HSE06 hybrid DFT predicts that BaMgTaN3 (Cmcm) has a calculated minimum direct band gap of 2.29 eV.
HSE06 hybrid DFT gives Zn4Li7NaGe4Se8S8 (P1) a calculated energy band gap of 2.97 eV.
a hydrogen-like model (on r²SCAN's band mass) gives substitutional F on the O site (FO) in AlMgYGeO6 (C2/c) (remark: a hydrogen-like estimate) an EC − ED of the dopant (HSE06) of 0.04 eV and a deepest defect level from the nearest band edge (HSE06) of 0.04 eV.
the study of adsorption in HSE06 (starting from r²SCAN+rVV10's structures) predicts that the (100) IrRh2S4 surface (C2/m) has a DFT-HSE06 adsorption energy of atomic hydrogen of -0.93 eV, a DFT-HSE06 adsorption energy of atomic sulfur of -0.68 eV and a difference in adsorption energies (H minus S) at the HSE06 level of -0.26 eV.
r2SCAN meta-GGA gives the (42-1) surface of Zn24Be7PtTe32 (C2) a specific surface energy of 0.32 J/m2.
r2SCAN meta-GGA gives Si7C6 (P-4m2) a calculated minimum direct band gap of 1.84 eV.
r2SCAN meta-GGA gives BaMg2Pt3 (P6/mmm) a G-modulus of 47 GPa and a tensile modulus of 121 GPa.
r2SCAN meta-GGA predicts that PtNi4Hf (F-43m) has a spin polarization P of the electric current (P < 0 for minority spin) of -9 %, a minimum directional plasma frequency of 3.11 eV, a max. eigenvalue of the ωp tensor of 3.11 eV, an electron mean free path–resistivity product λρ_0 of 15.4 10⁻¹⁶ Ω m², a best-axis resistivity scaling figure of merit ρ0 × λ of 15.4 10⁻¹⁶ Ω m² and a ρλ figure of merit along the least favorable axis of 15.4 10⁻¹⁶ Ω m².
DFT (PBEsol) predicts that Mo3C (P4/nmm) has a G-modulus of 156 GPa and a tensile modulus of 400 GPa.
DFT (PBEsol) gives the (211) ordered Ta0.5Nb0.5Re surface (Fm-3m) a specific surface energy of 3.55 J/m2.
r2SCAN meta-GGA gives LiPa3O8 (Pm-3m) an energy gain upon hole self-trapping of 0.16 eV and a position of the hole polaron level relative to the valence band edge of 0.65 eV.
r2SCAN meta-GGA gives the (0001) Ga2W10C9 surface (P-6m2) (slab: large) an adsorption energy E_ads of H at the r2SCAN level of -0.75 eV.
r2SCAN meta-GGA predicts that Pd5Ni2 (P-3) has a bulk modulus B of 179 GPa.
r²SCAN+rVV10 predicts that SiC2H4F4 (P-1) has an E_f of -1.63 eV/atom.
r2SCAN meta-GGA predicts that W17Ti15 (Fm-3m) has an average volume per atom of 16.1 Å^3/atom.
r²SCAN+rVV10 predicts that the (0001) Cu2YBa2Si2 surface (R-3m) has a work function Φ of 2.98 eV.
r2SCAN meta-GGA gives Nb4Ti4Sc2NaN11 (P-3m1) an E_f of -1.69 eV/atom.
r2SCAN meta-GGA gives the (001) Sr3GeI2 surface (C2/m) (remark: may be polar) a specific surface energy of 0.50 J/m2.
r2SCAN meta-GGA gives Ni2ScP2 (Pnma) an average volume per atom of 14.2 Å^3/atom.
r²SCAN+U+rVV10 gives Co3H4P2O8 (R-3m) a G-modulus of 15 GPa and a tensile modulus of 40 GPa.
r2SCAN meta-GGA gives Bi15Ni27S16 (Pm) a density of 8.42 g/cc, an energy relative to the most stable decomposition products of 39 meV atom⁻¹, an E_coh of 3.84 eV/atom and a density of states at the Fermi level of 0.33 per eV per atom.
r²SCAN+rVV10 predicts that CaLi2O2 (P63/mmc) has an average volume per atom of 11.9 Å^3/atom.
r²SCAN+rVV10 gives Ti16N17 (I4/m) an E_f of -1.98 eV/atom.
r2SCAN meta-GGA predicts that Nb3YSe6 (P6322) has a calculated energy band gap of 0.58 eV.
r2SCAN meta-GGA gives TiSi2N4 (P63/mmc) an average volume per atom of 10.5 Å^3/atom.
r2SCAN meta-GGA gives the (11-22) Ti3O surface (P312) a specific surface energy of 2.14 J/m2.
r2SCAN meta-GGA gives Ni2SiO4 (nickel(II) orthosilicate) (Pnma) a net magnetic moment μ of 0.00 μB/atom.
r2SCAN meta-GGA gives KAg3Ru2S6O24 (P-1) an average volume per atom of 14.2 Å^3/atom.
HSE06+D3 gives O3-cobalt dioxide an average volume per atom of 9.9 Å^3/atom. When CoO2 (Cm) is measured, the volume is 10.12 Å³/atom (diffraction).
r2SCAN meta-GGA predicts that Cu12Ni4Tb7CsSi14Sb2 (P4/mmm) has an E_f of -0.65 eV/atom.
r2SCAN meta-GGA gives Ba8Sr8Y8Al5Si3O37N3 (P1) a net magnetic moment μ of 0.00 μB/atom.
r2SCAN meta-GGA predicts that the (102) IrNi2Re3 surface (Pmma) (no spin) has a work function Φ of 5.24 eV.